Computed values

Q: What does r2SCAN give for HfTi5N5 in Cm?
A: The volume is 11 Å3/atom.

Q: What does Boltzmann equation in r²SCAN give for Ca3IrO6 (calcium iridium oxide) in R-3, No. 148 (remark: without scattering by spins)?
A: The anisotropy factor κ_lat(max)/κ_lat(min) at T = 300 K from the BTE with the r2SCAN meta-GGA is 1.09, the r2SCAN BTE phonon thermal conductivity κph in the direction of poorest heat conduction at 300 K is 7.08 W m-1 K-1 and the average κL (r2SCAN, 300 K) is 7.5 W m-1 K-1.

In the lab, BaNb2O6 (P21/c) shows a volume of 13.86 Å³/atom (diffraction).
Task: estimate the HSE06 result for barium metaniobate (BaNb2O6) in Pmma, No. 51.
Answer: volume 14 Å3/atom

Q: What does the Bethe-Salpeter equation (on r²SCAN's bands) give for calcium orthovanadate (Ca3V2O8) in C2/m, No. 12?
A: The BSE binding energy of the lowest singlet exciton is 1.945 eV, the ΔEST is 312.5 meV, the f_osc (first bright exciton, optimal polarization) is 1.76 per nm³, the total oscillator strength f_tot of the first bright exciton is 0.59 per nm³, the energy difference ΔE between the first non-dark singlet state and the lowest singlet state is 0.000 meV and the energy offset ΔE of the lowest optically bright exciton from the lowest singlet state is 343 meV.

Q: What does r2SCAN give for Al2MoO6 (aluminum molybdenum oxide) in P4_2/mnm, No. 136?
A: The net magnetic moment μ is 0.0 μB/atom.

Measurements on Ni3Sn4 (C2/m) find a formation enthalpy of -168 kJ/mol (298 K).
Q: What does r2SCAN give for Ni3Sn4 intermetallic in C2/m, No. 12?
A: The formation energy is -0.2 eV per atom.

Task: estimate the HSE06+D3 result for Al2BiP in I-42d.
Answer: volume 24 Å3/atom

Task: estimate the HSE06 result for Hg4CdTeSe4 in I-4m2.
Answer: formation energy -0.4 eV per atom